Compound & Space group & System & Theory & Remark & Volume per atom [Å³ per atom] & observed \\
\hline
trigonal MgCd$_{4}$Zn$_{3}$S$_{8}$ & P3m1 & -0.8% axial strain in the [0001] direction & r2SCAN meta-GGA & - & 22.7 & - \\
tetragonal CdSc$_{2}$Zr & P4/mmm & +1.5% (001) biaxial strain & r2SCAN meta-GGA & - & 23.2 & - \\
monoclinic MnMoFe$_{2}$As$_{4}$ & Pm & - & DFT (PBEsol) & - & 14.0 & - \\
tetragonal Ta$_{5}$WV$_{4}$ & P4/mmm & - & r2SCAN meta-GGA & - & 16.0 & - \\
trigonal CaZrSeO$_{6}$ & P312 & +0.8% (11$\bar{2}$0) biaxial strain & HSE06 hybrid DFT & - & 13.0 & - \\
3R-WS2 & R3m & +0.5% uniaxial strain along [1-100] & GFN1-xTB (tight binding) & doubtful: it relaxed to a cell whose proportions differ from the given one's by over 8% & 17.0 & unstrained WS2 (R3m): volume 17.74 Å³/atom (diffraction) \\
tetragonal TaCo & P4/mmm & - & HSE12s & doubtful: a missing or small moment may come from starting with too little spin, or none & 13.8 & - \\
trigonal InScN$_{2}$ & P$\bar{3}$m1 & P$\bar{3}$m1-type order, 25% pairs of dissimilar atoms & r2SCAN meta-GGA & - & 14.1 & - \\
hexagonal TlPbGeO$_{3}$F & P$\bar{6}$m2 & pressure: 15 GPa & DFT-LDA & - & 15.7 & - \\
tetragonal Zr$_{4}$N$_{2}$O$_{5}$ & I4cm & - & HSE06 hybrid DFT & - & 11.8 & - \\
HgMg2Te3 & Imm2 & - & r2SCAN meta-GGA & - & 34.3 & - \\
trigonal Sc$_{2}$Se & P$\bar{3}$m1 & - & rev-vdW-DF2 & - & 22.2 & - \\
chalcopyrite CuBSe$_{2}$ & I$\bar{4}$2d & -3% (001) biaxial strain & HSE06 hybrid DFT & - & 16.5 & - \\
cubic Ba$_{2}$UCuO$_{6}$ & Fm$\bar{3}$m & - & DFT (PBEsol) & - & 14.3 & - \\
TiZr3Co4 & Pmmm & - & MACE-MPA-0 (machine-learned potential) & - & 15.5 & - \\
rhombohedral CuInSn$_{2}$O$_{6}$ & R3 & -3% axial strain in the [0001] direction & r2SCAN meta-GGA & - & 12.2 & - \\
monoclinic Hf$_{2}$InTe$_{4}$ & P2/m & +1% axial strain in the [010] direction & HSE06 hybrid DFT & - & 34.1 & - \\
trigonal Ca$_{2}$MgO$_{3}$ & P$\bar{3}$m1 & - & HSE06 hybrid DFT & - & 12.3 & - \\
orthorhombic Na$_{2}$H$_{11}$PO$_{8}$ & Pmn2$_{1}$ & - & PET-OMat-S+D3(BJ) (machine-learned potential) & - & 9.4 & volume 9.72 Å³/atom (diffraction) \\
rhombohedral BiNi$_{2}$GaO$_{6}$ & R3 & -3.6% (11$\bar{2}$0) biaxial strain & r2SCAN meta-GGA & - & 10.2 & - \\
IrSn4 & Ccce & -2.4% biaxial strain in the (010) plane & r2SCAN meta-GGA & - & 22.6 & unstrained IrSn4 (I41/acd): volume 22.66 Å³/atom (diffraction) \\
Ni3Au2AgGa2 & Amm2 & - & DFT (PBEsol) & - & 13.9 & - \\
monoclinic Pd$_{5}$Ni$_{4}$ & C2/m & - & PET-OMat-S (machine-learned potential) & - & 13.5 & - \\
orthorhombic SnZn$_{4}$S$_{3}$Se$_{2}$ & Imm2 & - & PET-OMat-S (machine-learned potential) & - & 23.9 & - \\